Within LDA, InGaSeTe [R3m] (+3% biaxial strain in the (0001) plane, other dimensions held) (remark: without LO-TO splitting) is found to have a top optical phonon of 247 cm-1.
Within r2SCAN, Ga4P2AsSb [Pm] is found to have a longitudinal speed of sound in a polycrystal of 5.264 km/s, a transverse speed of sound in a polycrystal of 3.107 km/s and an elastic Debye temperature of 360.9 K.
CdPbAsCl [P3m1] (3 GPa) was studied in rev-vdW-DF2, where its lattice constant a equals 3.468 Å, its lattice constant c equals 19.21 Å, its density equals 7.134 g/cm³, its mean distance to the nearest neighbour equals 2.821 Å, its shortest distance from Pb to its first shell of neighbours equals 2.836 Å and its longest distance from Pb to its first shell of neighbours equals 3.468 Å.
Within PBEsol, Al₃PAsSb [Cm] (remark: doubtful) is found to have a static permittivity of 12.1.
A sheet of NbSnS2Se2 was studied in WC, where its work function equals 5.58 eV.
Mn3Fe5 [Cmm2] was studied in PBEsol, where its energy of formation equals 0.05 eV/atom.
ZnSiN₂ (zinc silicon nitride) [P3m1] was studied in vdW-DF-cx (remark: without LO-TO splitting), where its top optical phonon equals 995 cm-1.
AgCu2In [F-43m] was studied in PBEsol, where its density of states within about 0.2 eV of the Fermi level equals 0.268 states/eV per atom, its mean Fermi velocity equals 12.81 10⁵ m/s, its elastic constant C11 equals 116.7 GPa, its elastic constant C12 equals 124.1 GPa and its elastic constant C44 equals 47.12 GPa.
In3GaSb4 [R3m] was studied in PET-OMAD-S (machine-learned potential), where its lowest optical phonon at the zone centre (negative if imaginary) equals 28.84 cm⁻¹.
ordered GaAs₀.₅Sb₀.₅ [P-4m2] was studied in LDA (VWN), where its calculated band gap equals 0.00 eV. Measurements on GaAs0.5Sb0.5 (alloy, F-43m) find a band gap of 0.81 eV.
Within PBEsol, ordered Mg₀.₅Zn₀.₅Sn₂O₅ [Amm2] ((001)-plane biaxial strain: +1%) is found to have a mean electron mass of 0.24 m_e.
zinc-blende GaP [F-43m] was studied in PBEsol, where its mean electronic relative permittivity equals 10.61, its long-wavelength refractive index (mean over directions) equals 3.257 and its birefringence (extraordinary less ordinary index) equals 0.000. Experimentally, GaP (F-43m) has an electronic permittivity of 9.1 (optical dielectric constant) and a refractive index of 3.3 (300 K).
Within r2SCAN, ordered Zr₀.₅Hf₀.₅O₂ [I-4m2] (+3% biaxial strain in (001), no Poisson relaxation) (remark: doubtful) is found to have a hole mass (harmonic mean over directions) of 1.984 m_e.
Within PBEsol, HfO2 [P42/nmc] (-3.6% biaxial strain in the (100) plane, other dimensions held) (remark: without LO-TO splitting) is found to have a top optical phonon of 740 cm-1. Measurements on unstrained HfO2 (P21/c) find a highest zone-centre phonon of 773 cm⁻¹ (Raman scattering).
Within GFN1-xTB (tight binding), ordered PbS₀.₂₅Se₀.₇₅ [Imma] is found to have a highest zone-centre vibration of the computed cell of 227.6 cm⁻¹ and an energy relative to the P4/mmm order of -1.880 meV/atom.
Within GFN1-xTB (tight binding), Ge₂SiC [Cm] (uniaxially strained by +3% along [001]) is found to have a density of states within about 0.2 eV of the Fermi level of 0.073 states/eV per atom, an energy relative to the unstrained cell of 7.376 meV/atom and a uniaxial stress, positive in tension of 4.387 GPa.
Ba₂TaOsO₆ [P4/mmm] was studied in PBEsol, where its volume equals 13.2 Å³/atom.
Sr₂InSbS₆ [Pmm2] was studied in PET-OMat-S (machine-learned potential), where its lowest optical phonon at the zone centre (negative if imaginary) equals 34.85 cm⁻¹.
VTaTiC₃ [P3m1] was studied in PET-OMat-S (machine-learned potential), where its bulk modulus equals 275 GPa.
Within PET-MAD-S 1.6 (machine-learned potential), Ag₂PbGeSe₄ [I-4] (remark: without LO-TO splitting) is found to have a top optical phonon of 246 cm-1.
RuIrNiCu [Pmm2] (-1.5% uniaxial strain along [100]) was studied in PBE, where its longest distance from Ni to its first shell of neighbours equals 2.684 Å.
cubic perovskite BTO was studied in PBE, where its volume equals 13.0 Å³/atom. When BaTiO3 (Pm-3m) is measured, the volume is 13.14 Å³/atom (298 K, diffraction).
Within LDA, MnIr2Au [Pmm2] (remark: not the ground state) is found to have a density of states within about 0.2 eV of the Fermi level of 1.005 states/eV per atom, a mean Fermi velocity of 2.658 10⁵ m/s, a spin polarisation near the Fermi level of -1.34 % and a largest spin moment on one atom of 3.462 μB.
Within PET-OMat-S (machine-learned potential), ordered Ta₀.₅Nb₀.₅P [Imm2] is found to have a volume of 16.0 Å³/atom.